Calculated properties

With mBEEF, we obtain for Rh2AuIn [P4/mmm] an electronic DOS in a window of about ±0.4 eV centered on the Fermi energy of 0.824 states/eV per atom.
With DFT-r2SCAN, we obtain for the (110) surface of half-Heusler TiIrAs [F-43m] (4.2 Å film) an average nearest-neighbor distance ⟨dNN⟩ of 2.387 angstrom, a film thickness measured between the outermost atomic centers of 2.287 angstrom and a minimum interatomic distance of 2.328 angstrom.
With r2SCAN+D3(BJ), we obtain for a neutral Ti vacancy in TiMoS2Se2 [P3m1] (24-atom cell) (remark: doubtful: the cell, or its vacuum, may be too small for this result) a mean radial shift ⟨Δr⟩ of the defect's first neighbours (negative if inward) of 0.169 angstrom and a largest host-atom relaxation distance of 1.566 angstrom.
With DFT-r2SCAN, we obtain for a neutral yttrium-on-gold antisite defect (Y_Au) (8-fold site) in Y₅RhAu₄ [P4/mmm] (40-atom supercell, elemental reference states) a defect formation enthalpy ΔHf of 3.11 eV.
With DFT-PBEsol, we obtain for Zn6Hg2S6TeSe [Imm2] an enthalpy of formation of -0.59 eV/atom.
With vdW-DF-cx, we obtain for the (100) surface of Ca2PdH4 [I4/mmm] (3.5 Å film) an ionization potential (IP) of 4.28 eV.
Calculations on FeCoNi₃ (11-20) [R3m] (7.4 Å thick) with DFT-PBEsol yield an electronic DOS in a window of about ±0.2 eV centered on the Fermi energy of 1.188 states/eV per atom, a spin polarization near the Fermi level of -71.14 % and a max. atomic spin moment ms of 2.932 μ_B.
Calculations on the (010) surface of Hg3S2Se [Cmc21] (10.9 Å film) with DFT-HSE06 yield a conduction band minimum below the vacuum level of 4.71 eV.
With DFT-r2SCAN, we obtain for NaSrBO₃ [P2₁/c] a cell parameter a of 5.320 angstrom, a b of 9.239 angstrom and a unit-cell parameter c of 6.034 angstrom.
Calculations on tantalum-site manganese (Mn_Ta) (site 2 of 3) in Ta₅Rh [P4/mmm] (sublattice concentration 1/20) with DFT-HSE06 yield an energy of substitution of 0.46 eV.
Calculations on Y substituting for Sn in 4H-SnS2 [P63mc] (1 in 8) with DFT-r2SCAN yield a theoretical largest Eg near the Fermi energy of 1.175 eV and a theoretical gap between the highest occupied and lowest unoccupied levels of 0.000 eV. In experiments on undoped SnS2 (4-layer polytype, P63mc), the band gap is 2.22 eV (optical absorption).
Calculations on a sheet of CoCl3 [C2/m] (2 layers) with DFT (LDA) (remark: doubtful) yield an electron effective mass m* of 5.53 m₀.
Calculations on ordered InAs₀.₅Sb₀.₅ [P4/nmm] with PET-MAD-S 1.6 (machine-learned potential) yield an enthalpy of formation of -0.05 eV/atom.
Calculations on ordered Zn₀.₅Cd₀.₅Se [Pmn2₁] with DFT-PBEsol yield an enthalpy of formation of -0.55 eV/atom.
Calculations on AgSbSe (010) [Pnma] (10.7 Å thick) with DFT-r2SCAN yield an average nearest-neighbor distance ⟨dNN⟩ of 2.578 angstrom, a film thickness measured between the outermost atomic centers of 8.813 angstrom and a minimum interatomic distance of 2.540 angstrom.
With DD-r2SCANH, we obtain for W₂CrSe₄Te₂ [P3m1] (remark: not the ground state; doubtful) a theoretical largest Eg near the Fermi energy of 1.006 eV and a theoretical gap between the highest occupied and lowest unoccupied levels of 1.006 eV.
With DFT-r2SCAN, we obtain for a neutral sulfur-on-tellurium antisite defect (S_Te) (site 4 of 5) in Cd₂Zn₄STe₅ [P1] (24-atom simulation cell) a theoretical largest Eg near the Fermi energy of 1.313 eV and a theoretical gap between the highest occupied and lowest unoccupied levels of 1.313 eV.
With DFT-PBEsol, we obtain for neutral interstitial hydrogen (Hᵢ) in CsTe₂O₆ [Fd-3m] (36-atom simulation cell) an electronic DOS in a window of about ±0.4 eV centered on the Fermi energy of 0.086 states/eV per atom.
Calculations on ordered Mg₀.₅Zn₀.₅Ga₃ [P4/mmm] with DFT-PBEsol yield an electronic DOS in a window of about ±0.4 eV centered on the Fermi energy of 0.365 states/eV per atom.
With DFT-r2SCAN, we obtain for the (100) surface of Ni2AuCu [I-4m2] (5.5 Å film) (remark: doubtful) a surface energy of 1.86 J m⁻².
With SG4, we obtain for SrCaCr₂O₈ (100) [I-4m2] (11.1 Å thick) a conduction band minimum below the vacuum level of 4.59 eV.
With DFT-PBEsol, we obtain for the (010) surface of Cd3Hg2Se2Te3 [Cm] (4.5 Å film) an ionization potential (IP) of 5.36 eV.
With PET-OMAD-S (machine-learned potential), we obtain for aluminum-site tin (Sn_Al) (site 3 of 4) in Ti₃Al₇ [P-1] (sublattice concentration 1/21) an energy of substitution of 0.54 eV.
With sX-LDA, we obtain for MgTiO₃ (001) [P-1] (10.1 Å thick) a theoretical minimum direct band gap of 5.181 eV. Experimentally, bulk MgTiO3 (geikielite, R-3) has a band gap of 3.7 eV.
Calculations on SnPt3S4Se4 [Cm] with rVV10 (remark: doubtful: the gap is so narrow that the bands may be inverted) yield a hole effective mass mh* harmonically averaged over directions of 0.425 m₀.
With r2SCAN+SOC, we obtain for a neutral palladium-on-tin antisite defect (Pd_Sn) in CaPd₂Sn [Pmmn] (32-atom simulation cell) an electronic DOS in a window of about ±0.4 eV centered on the Fermi energy of 0.402 states/eV per atom.
Calculations on Pd substituting for Pt in L12 Fe3Pt [Pm-3m] (1 in 8) with DFT-r2SCAN yield an electronic DOS in a window of about ±0.4 eV centered on the Fermi energy of 0.851 states/eV per atom, a spin polarization near the Fermi level of -75.33 %, a total magnetization of the cell of 74.6 μ_B and a max. atomic spin moment ms of 3.093 μ_B.
With DFT-HSE06, we obtain for a neutral Zr-on-Nb antisite in Zr4TiNbN6 [P3m1] (48-atom cell, from the pure elements) (remark: doubtful: it includes the strain energy of another functional's geometry) a defect formation enthalpy ΔHf of -1.84 eV.
Calculations on ordered Ba₀.₇₅Sr₀.₂₅O₂ [Immm] with r2SCAN+D3(BJ) yield a hole effective mass mh* harmonically averaged over directions of 2.821 m₀.
Calculations on a neutral chlorine-site vacancy (V_Cl) in LuSb₂O₄Cl [P4/mmm] (32-atom supercell, elemental reference states) with DFT-HSE06 (remark: doubtful: it includes the strain energy of another functional's geometry) yield a defect formation enthalpy ΔHf of 2.73 eV.
Calculations on the (100) surface of ZnIn2SnSb4 [I-42m] (16.0 Å film) with DFT-HSE06 yield a theoretical VBM–CBM gap of 0.79 eV.
With PBEsol+DMFT, we obtain for PtPd₃Cu₃ [R-3] a largest local d moment surviving at long times in the paramagnet of 0.052 μ_B, a maximum short-time (τ = 0) d-shell moment of 0.652 μ_B and a ratio of the quasiparticle effective mass to the band mass of 1.040.